Calculated properties

When NbSi7C8 in #156 is calculated with GGA-PBEsol, the cell volume per atom is 10.8 Å3/atom.
We ran LAK on strontium aluminum zirconium oxide (SrAl2ZrO6) in #155 and found that its calculated band gap Eg is 4.12 eV.
When LiMoP2O8 in P3 is calculated with WC, the calculated band gap Eg is 0.00 eV.
When MoSnS3Se in #156 is calculated with PBE+D3(BJ), the cell volume per atom is 20.4 Å3/atom.
When a sheet of W2S3Se (+1% uniaxial strain along a shortest lattice vector) is calculated with PW91 (remark: doubtful), the E_vac − E_CBM is 3.61 eV.
When molybdenum sulfide (Mo2S3) in #11 (+2.4% isotropic strain within the (100) plane) is calculated with GFN1-xTB (tight binding) (remark: doubtful: it relaxed to a cell whose proportions differ from the given one's by over 8%), the calculated band gap Eg is 0.00 eV.
When YFe3AlSi in P63/mmc is calculated with MACE-MPA-0 (machine-learned potential), the E_form is -0.41 eV/atom.
When CSi7 in #121 is calculated with MS2, the calculated band gap Eg is 0.81 eV.
When BaPd2CSe in #99 (+1% isotropic strain within the (100) plane) is calculated with PET-MAD-S 1.6 (machine-learned potential), the cell volume per atom is 19.9 Å3/atom.
When Ba2InSbSe5 (Cmc21) is measured, the volume is 29.56 Å³/atom (153 K, diffraction). When Ba2InSbSe5 in #36 is calculated with GGA-PBEsol, the cell volume per atom is 29.2 Å3/atom.
We ran GGA-PBEsol on HfWTi2O8 in Pm and found that its near-Fermi-level density of states (DOS, window half-width ≈ 0.4 eV) is 0.471 states/eV per atom.
When hafnium niobium oxide (HfNbO4) in #166 (+1.2% strain applied along the [0001] axis) is calculated with CHGNet 0.3.0 (machine-learned potential), the E(ε) − E(0) is 0.913 meV per atom and the uniaxial tensile stress (negative in compression) is 1.989 GPa.
When GeSi2 in C2/m (-1.5% biaxial strain in the (001) plane) is calculated with GFN1-xTB (tight binding), the E(ε) − E(0) is 4.628 meV per atom and the average of the two in-plane principal stresses (tension taken as positive) is -2.196 GPa.
When tantalum tungsten molybdenum phosphide (TaWMoP3) in #38 is calculated with GGA-PBEsol, the cell volume per atom is 14.7 Å3/atom.
When PbSi4CGe4 in #160 is calculated with PET-MAD-S 1.6 (machine-learned potential), the compression modulus is 49 GPa.
We ran r²SCAN on Sn2SbCl in #187 and found that its Voigt–Reuss–Hill shear modulus is 12.69 GPa, its VRH-averaged elastic modulus E is 34.23 GPa, its elastic stiffness c11 is 54.75 GPa, its elastic stiffness c12 is 27.53 GPa, its elastic stiffness c13 is 31.18 GPa and its elastic stiffness c33 is 50.17 GPa.
We ran GGA-PBEsol on Mg2TiGeO6 in #146 and found that its electron effective mass is 1.29 m_e.
We ran PBE0 on barium scandium bismuth oxide (Ba2ScBiO6) in #123 (remark: doubtful: the step to a band edge, which was taken from another method's bands, may not hold here) and found that its calculated band gap Eg is 0.55 eV.
When copper scandium aluminum oxide (Cu3Sc2AlO6) in #12 is calculated with GGA-PBE (remark: without LO-TO splitting), the ω_max(Γ) is 686 1/cm.
When Ta5TiC3Si3 in #8 (-0.75% isotropic strain within the (001) plane) is calculated with GGA-PBEsol, the lattice constant a is 19.21 Å, the cell length b is 3.104 Å, the c lattice constant is 5.572 Å, the density is 10.99 g/cm³, the average nearest-neighbor distance is 2.231 Å and the minimum first-shell coordination distance d_min of C is 2.080 Å.
We ran DFT-LDA on tin gallium germanide (SnGaGe2) in #25 and found that its E_form is 0.14 eV/atom.
We ran Stillinger-Weber (force field) on cubic ZnSe (+1% strain applied along the [111] axis) and found that its E(ε) − E(0) is 0.562 meV per atom and its uniaxial tensile stress (negative in compression) is 0.802 GPa.
We ran DFT-LDA on ScPbPBr2 in #187 and found that its cell volume per atom is 33.8 Å3/atom.
When tungsten gallium sulfide (W4GaS8) in #216 (ε_biax = +1.5% in the (001) plane, all other strains zero) is calculated with GGA-PBE, the E(ε) − E(0) is 5.253 meV per atom and the average of the two in-plane principal stresses (tension taken as positive) is 3.111 GPa.